formula	space group	case	functional	remark	highest zone-center phonon [cm-1]	lab value
A15 V3Sn	Pm-3n	+1% biaxial strain parallel to (001)	DFT-HSE06	without LO-TO splitting	264	-
orthorhombic SrAu2InSn	Imm2	-	DFT-HSE06	without LO-TO splitting	171	-
monoclinic Ca3Al2As4	C2/c	biaxially strained by +2.4% in the (010) plane, cell otherwise fixed	DFT-r2SCAN	without LO-TO splitting	352	-
monoclinic SnHf2SiO8	C2/m	-	DFT-PBEsol	without LO-TO splitting	800	-
tetragonal LaAuO	P4/nmm	-	SevenNet-0 (machine-learned potential)	without LO-TO splitting	398	-
GaAl4N5	I-4	at 5 GPa	DFT-r2SCAN	without LO-TO splitting	764	-
tetragonal Hf3TiPd2	P4mm	-0.8% biaxial strain parallel to (001)	DFT-PBEsol	without LO-TO splitting	261	-
YBaCuFeO5	P4mm	-1% uniaxial strain along [001]	DFT-PBEsol	not the ground state; without LO-TO splitting	587	unstrained YBaCuFeO5 (alloy, P4/mmm): highest zone-centre phonon = 675 cm⁻¹ (300 K, Raman)
Rb2CdGeSe4	I-42m	-	r2SCAN+D3(BJ)	without LO-TO splitting	274	-
tetragonal FeCo2Rh	I-4m2	under 4 GPa	DFT-r2SCAN	without LO-TO splitting	290	-
monoclinic PtAu3	C2/m	biaxially strained by +2.4% in the (001) plane, cell otherwise fixed	DFT-PBEsol	without LO-TO splitting	145	-
cubic Ba3AlO	Pm-3m	-	PET-OMAD-S (machine-learned potential)	without LO-TO splitting	153	-
tetragonal BaHfN2	P4/nmm	-	DFT-PBEsol	without LO-TO splitting	712	-
tetragonal SnSi2	I-4m2	under 6 GPa	DFT-r2SCAN	without LO-TO splitting	481	-
BaLi2Te2	I4/mmm	-	DFT-PBEsol	without LO-TO splitting	349	-
rhombohedral HgZnTe2	R3m	-	DFT-r2SCAN	without LO-TO splitting	170	-
monoclinic Pd2Pt2Al	C2/m	in the Ni2Pt2Al lattice	MACE-MPA-0 (machine-learned potential)	without LO-TO splitting	308	-
scrutinyite (PbO2)	-	-	PET-OMAD-S+D3(BJ) (machine-learned potential)	without LO-TO splitting	601	PbO2 (P42/mnm): highest zone-centre phonon = 653 cm⁻¹ (Raman)
trigonal RbNaPH	P3m1	-	DFT-PBEsol	without LO-TO splitting	2133	-
monoclinic In6N3S2O	C2/m	-	SevenNet-l3i5 (machine-learned potential)	without LO-TO splitting	364	-
trigonal Hf2Zr2CN3	P-3m1	-	DFT-HSE06	without LO-TO splitting	710	-
hexagonal La2Pd2SiAs	P-6m2	under 2 GPa	DFT-r2SCAN	without LO-TO splitting	291	-
orthorhombic In2Al2AsSb3	Pmm2	-	DFT-r2SCAN	without LO-TO splitting	329	-
orthorhombic TaIr5	Cmmm	+1.5% biaxial strain parallel to (001)	SevenNet-0 (machine-learned potential)	without LO-TO splitting	147	-